First-principles data

bilayer lanthanum nickelate (space group Cmcm) / r2SCAN+U / unscreened plasma energy of free electrons 1.87 eV / least unscreened plasma energy over polarisations 0.31 eV / lowest plasmon 1.26 eV / width of clear window above plasmon 0.00 eV / sunlight absorbed by an opaque piece 81 % / daylight through a 10 nm film 87 %; vs experiment: plasma energy 0.478 eV (in the basal plane, 150 K, ab-plane reflectivity)
Sc6AgAl5 (space group Cmmm) / DFT (r2SCAN) / unscreened plasma energy of free electrons 2.99 eV / least unscreened plasma energy over polarisations 2.80 eV / lowest plasmon 13.97 eV / plasmonic quality −ε1/ε2 at 633 nm 0.07 / sunlight absorbed by an opaque piece 45 % / daylight through a 10 nm film 22 %
Ca3Ag3Au (space group R-3) / DFT (r2SCAN) / unscreened plasma energy of free electrons 3.79 eV / least unscreened plasma energy over polarisations 3.62 eV / lowest plasmon 9.83 eV / plasmonic quality −ε1/ε2 at 633 nm 1.2 / sunlight absorbed by an opaque piece 27 % / daylight through a 10 nm film 41 %
Ir2Al2Si (space group P-3m1) / DFT (r2SCAN) / unscreened plasma energy of free electrons 5.87 eV / least unscreened plasma energy over polarisations 4.43 eV / lowest plasmon 2.19 eV / width of clear window above plasmon 0.00 eV / plasmonic quality −ε1/ε2 at 633 nm 0.17 / sunlight absorbed by an opaque piece 46 %
SrMg2AuGa (space group I4mm) / DFT (r2SCAN) / unscreened plasma energy of free electrons 5.70 eV / least unscreened plasma energy over polarisations 5.51 eV / lowest plasmon 10.99 eV / plasmonic quality −ε1/ε2 at 633 nm 0.79 / sunlight absorbed by an opaque piece 30 % / daylight through a 10 nm film 32 %
Y4Ni4In (space group C2/m) / DFT (r2SCAN) / unscreened plasma energy of free electrons 3.18 eV / least unscreened plasma energy over polarisations 2.44 eV / lowest plasmon 13.21 eV / plasmonic quality −ε1/ε2 at 633 nm 0.29 / sunlight absorbed by an opaque piece 38 % / daylight through a 10 nm film 26 %
Ba2Pt3Sn4Ge (space group P-4m2) / DFT (r2SCAN) / unscreened plasma energy of free electrons 3.52 eV / least unscreened plasma energy over polarisations 2.03 eV / lowest plasmon 11.80 eV / plasmonic quality −ε1/ε2 at 633 nm 0.32 / sunlight absorbed by an opaque piece 40 % / daylight through a 10 nm film 32 %
Sc4IrZnGa2 (space group R-3m) / DFT (r2SCAN) / unscreened plasma energy of free electrons 3.31 eV / least unscreened plasma energy over polarisations 3.20 eV / lowest plasmon 13.76 eV / sunlight absorbed by an opaque piece 46 % / daylight through a 10 nm film 26 % / width of hyperbolic range 0.00 eV